Computed values

[DFT-HSE06] BiFeB2O6 (space group R-3) (remark: not the ground state): largest spin moment on one atom = 4.236 μB
[DFT (LDA)] F6NiSn (space group R-3, No. 148), -3% uniaxial strain along [0001]: largest spin moment on one atom = 1.676 μB, energy relative to the unstrained cell = 2.061 meV/atom, uniaxial stress, positive in tension = -1.777 GPa
[DFT-HSE06] Eu4SSe2Te (space group Cmmm, No. 65): largest spin moment on one atom = 6.949 μB
[optB88-vdW] F4MoN2 (space group P-1, No. 2): largest spin moment on one atom = 1.751 μB
[DFT-PBEsol] K3Pr2S6Y (space group C2/m, No. 12): largest spin moment on one atom = 1.973 μB, energy of mixing from KPrS2 and KYS2 in the R-3m structure = 5.336 meV/atom
[r2SCAN+D3(BJ)-ATM] VSnO4 (space group Cmmm): largest spin moment on one atom = 0.882 μB
[DFT-r2SCAN] vanadium monoselenide (VSe) (space group P6_3/mmc, No. 194), +2% uniaxial strain along [0001], other dimensions held (remark: not the ground state): largest spin moment on one atom = 2.734 μB, energy relative to the unstrained cell = 3.128 meV/atom, uniaxial stress, positive in tension = 2.717 GPa
[AM05] La2CrMoO8 (space group C2), +1% uniaxial strain along [001]: largest spin moment on one atom = 1.623 μB
[r2SCAN+rVV10] F6NiW (space group R-3, No. 148): largest spin moment on one atom = 1.680 μB
[optB88-vdW+SOC] F6LiRu (space group P312, No. 149): largest spin moment on one atom = 2.048 μB, largest orbital moment on one atom, in size = 0.039 μB
[DFT-r2SCAN] C2MgMnO6 (space group R-3, No. 148): largest spin moment on one atom = 4.456 μB
[DFT-r2SCAN] SrCuO6I (space group P312): largest spin moment on one atom = 1.018 μB
[HISS] FeInLa2O6 (space group R-3, No. 148) (remark: not the ground state): largest spin moment on one atom = 4.229 μB
[DFT-PBEsol] wolframite nickel tungstate, +2% biaxial strain in the (001) plane, other dimensions held (remark: not the ground state): largest spin moment on one atom = 1.551 μB, energy relative to the unstrained cell = 9.464 meV/atom, mean in-plane stress, positive in tension = 6.909 GPa [expt.: unstrained NiWO4 (P2/c): ordered moment 2.25 μB (single crystal, for Ni, single-crystal neutron diffraction)]
[DFT-PBEsol] molybdenum tribromide (MoBr3) (space group R-3c, No. 167) (remark: not the ground state; doubtful: two programs disagree under PBEsol): largest spin moment on one atom = 2.270 μB
[r2SCAN+rVV10] C2FeN2S2 (space group C2/m, No. 12) (remark: not the ground state): largest spin moment on one atom = 3.392 μB [expt.: ordered moment 4.95 μB (for Fe, 10 K, neutron powder diffraction)]
[DFT-HSE06] GdTaO4 (space group P2/c), +3% shear strain between [010] and [100]: largest spin moment on one atom = 6.939 μB, energy relative to the unstrained cell = 2.578 meV/atom, shear stress = 2.170 GPa
[HSE03] DyVO4 (space group I41/amd): largest spin moment on one atom = 4.912 μB [expt.: ordered moment 9 μB (for Dy, 1.85 K)]
[DFT (LDA)] As2CdCuHgO8 (space group P1, No. 1): largest spin moment on one atom = 0.000 μB
[DFT-HSE06] hexagonal tricobalt nitride, -1.5% biaxial strain in the (11-20) plane: largest spin moment on one atom = 1.417 μB
[DFT (LDA)] Cu2MnSiSe4 (space group I-42m), +1.6% biaxial strain in the (001) plane, other dimensions held: largest spin moment on one atom = 4.110 μB
[DFT-HSE06] MgNiO2 (space group I4_1/amd, No. 141), +1% biaxial strain in the (001) plane (remark: not the ground state): largest spin moment on one atom = 1.748 μB, energy relative to the unstrained cell = 2.108 meV/atom, mean in-plane stress, positive in tension = 3.571 GPa
[DFT-r2SCAN] zinc-blende manganese telluride: largest spin moment on one atom = 4.642 μB [expt.: MnTe (NiAs type, P63/mmc): ordered moment 5 μB (for Mn)]
[PBEsol+SOC] Ni2O6SbSc (space group R3, No. 146) (remark: not the ground state): largest spin moment on one atom = 1.546 μB, largest orbital moment on one atom, in size = 0.135 μB [expt.: ordered moment 1.72 μB (for Ni, 4 K, neutron powder diffraction)]
[SOGGA] CdO3V (space group Cmcm, No. 63): largest spin moment on one atom = 0.965 μB
[DFT-PBEsol] Bi2CrAlO6 (space group R3), on the lattice of Bi2CrGaO6: largest spin moment on one atom = 2.481 μB
[r2SCAN+rVV10] CoGe2I6 (space group C2/m): largest spin moment on one atom = 2.530 μB
[DFT (LDA)] VCr3S6 (space group R-3) (remark: not the ground state): largest spin moment on one atom = 2.686 μB
[HSE12s] CoO (space group Cmc21) (remark: doubtful: it relaxed to a cell whose proportions differ from the given one's by over 8%): largest spin moment on one atom = 2.642 μB [expt.: CoO (Fm-3m): ordered moment 3.8 μB (for Co, bulk)]
[LDA+U] NiO (space group Fm-3m) (remark: not the ground state): largest spin moment on one atom = 1.779 μB [expt.: ordered moment 2 μB (for Ni, bulk)]
[B1WC] K2BaMnBr6 (space group P-3m1): largest spin moment on one atom = 4.521 μB
[rev-vdW-DF2] C2CoN2S2 (space group C2/m, No. 12), at 2 GPa: largest spin moment on one atom = 0.852 μB [expt.: C2CoN2S2 (C2/m) at ambient pressure: ordered moment 3.02 μB (for Co, 1.5 K, neutron powder diffraction)]